First-principles data

W3MoNb6 (space group Amm2) was studied in r2SCAN, where its density ρ equals 11.76 g/cm3, its average nearest-neighbor distance equals 2.779 Å, its lattice parameter along the a axis equals 4.580 Å, its b-axis lattice constant equals 4.573 Å, its cell length c equals 16.25 Å and its mean interatomic distance between molybdenum and its 8 nearest neighbouring atoms equals 2.789 Å.
Within PBEsol, 2H-AlCuO2 (space group P6_3/mmc) (remark: without LO-TO splitting) is found to have a maximum zone-center phonon frequency (no LO-TO splitting) of 835 cm^-1. Measurements on AlCuO2 (delafossite, R-3m) find a highest zone-centre phonon of 767 cm⁻¹ (powder, Raman spectroscopy).
Hf3Ti2CN4 (space group P-6m2) was studied in r2SCAN, where its E_f equals -1.26 eV/atom.
Within HSE06, Nb3RuN4 (space group P-3m1) is found to have an electronic density of states near the Fermi level (within about 0.2 eV) of 0.556 states/eV per atom.
Within r2SCAN, Hg6MgTe7 (space group R3m) (+0.8% uniaxial strain along [0001]) is found to have an average lateral strain of -0.217 %.
Within PBEsol, Fe2Sr2OS2Cl2 (space group I4/mmm) is found to have an elastic constant C13 of 31.97 GPa, an elastic constant C33 of 95.15 GPa, an elastic constant C44 of 27.31 GPa, a maximum atom-resolved spin moment of 3.347 Bohr magnetons and a Voigt-Reuss-Hill Poisson ratio ν_VRH of 0.374.
RuWN (space group C2/m) was studied in r2SCAN, where its E_f equals 0.04 eV/atom.
Ti3TaC2N2 (space group P3m1) was studied in r2SCAN, where its E_f equals -1.07 eV/atom.
Within SevenNet-l3i5 (machine-learned potential), In2AsSb (space group Cm) is found to have an E_f of -0.17 eV/atom.
kesterite CdCu2GeS4 was studied in r2SCAN+rVV10, where its conduction-band effective mass equals 0.14 m₀.
orthorhombic PbCsBr3 (space group Pnma) (+2.4% uniaxial strain along [100]) was studied in LDA, where its strain energy E_s equals 1.056 meV/atom and its uniaxial stress (tension positive) equals 0.401 GPa.
Cs2CdSnCl6 (space group Fm-3m) was studied in HSE06, where its theoretical energy gap equals 2.67 eV.
Within PBEsol, AlGaBaSe4 (space group P4/nbm) is found to have a θ_D from elastic constants of 206.3 K.
NiGaSb (space group R-3m) was studied in SCAN+rVV10, where its E_f equals -0.24 eV/atom.
PdAgO2 (space group Pmmm) was studied in r2SCAN, where its electronic density of states near the Fermi level (within about 0.2 eV) equals 0.402 states/eV per atom, its average electron speed at the Fermi level equals 3.380 10⁵ m/s, its G_H equals 20.84 GPa, its Young's modulus E in the Hill approximation equals 59.50 GPa, its Voigt-Reuss-Hill Poisson ratio ν_VRH equals 0.427 and its speed of sound (longitudinal, polycrystalline) equals 4.685 km/s.
Within r2SCAN, Pt5IrNb2 (space group I4/mmm) (-2% uniaxial strain along [100]) is found to have a V/N of 15.4 A^3/atom.